When InNbO4 (indium niobium oxide) (Pnc2) is calculated with AK13, the mean high-frequency relative permittivity is 4.655 and the long-wavelength refractive index n_∞ averaged over polarisation directions is 2.158. When Al4P3Sb (Amm2) (-1.2% uniaxial strain along [100]) is calculated with GFN1-xTB (tight binding), the E(ε) − E(0) is 0.974 meV per atom and the uniaxial stress (tension positive) is -1.188 GPa. When the Sr-Pt-Al compound SrPtAl2 (R3m) is calculated with PBEsol, the direction-averaged ρλ is 15.43 10⁻¹⁶ Ω m², the in-plane ρλ product is 15.11 10⁻¹⁶ Ω m², the Poisson's ratio (Hill) is 0.265, the longitudinal sound velocity v_l (polycrystalline) is 4.375 km/s, the S-wave velocity of the polycrystalline material is 2.474 km/s and the Debye temperature Θ_D from the average sound velocity is 288.0 K. When Bi4S4I3Cl (Cm) is calculated with PBEsol+D3(BJ), the theoretical lowest direct bandgap is 1.688 eV. When Rb4HICl2 (Cmmm) is calculated with vdW-DF3-opt1, the theoretical E_g is 3.64 eV. When RbNaMg2P2 (rubidium sodium magnesium phosphide) (P4mm) is calculated with r2SCAN, the heat of formation is -0.74 eV atom⁻¹. When NiNb2O6 (nickel niobium oxide) (C2/m) is calculated with HSE06 (remark: without LO-TO splitting), the highest-frequency Γ mode without LO–TO splitting is 888 cm^-1. Measurements on NiNb2O6 (columbite, orthorhombic, Pbcn) find a highest zone-centre phonon of 882 cm⁻¹ (powder, 300 K, micro-Raman). We ran r²SCAN+SOC on the Ba-Au-Ga compound BaAu2Ga2 (I4/mmm) and found that its heat of formation is -0.63 eV atom⁻¹. When CdHg3Se3Te (R3m) is calculated with v2-sregTM, the theoretical E_g is 0.00 eV. We ran r²SCAN+D4 on Cs2TlCl5 (cesium thallium chloride) (I4mm) and found that its conduction-band effective mass is 0.68 m₀. When the Ba-La-Hg compound BaLa2Hg3 (P4/mmm) (keeping the CaLa2Hg3 lattice) is calculated with PBEsol (remark: without LO-TO splitting), the highest-frequency Γ mode without LO–TO splitting is 108 cm^-1. When the Pd-Au-Ag-Sn compound PdAuAgSn2 (P3m1) is calculated with PET-MAD-S 1.6 (machine-learned potential), the cell volume per atom is 20.8 Å³ per atom.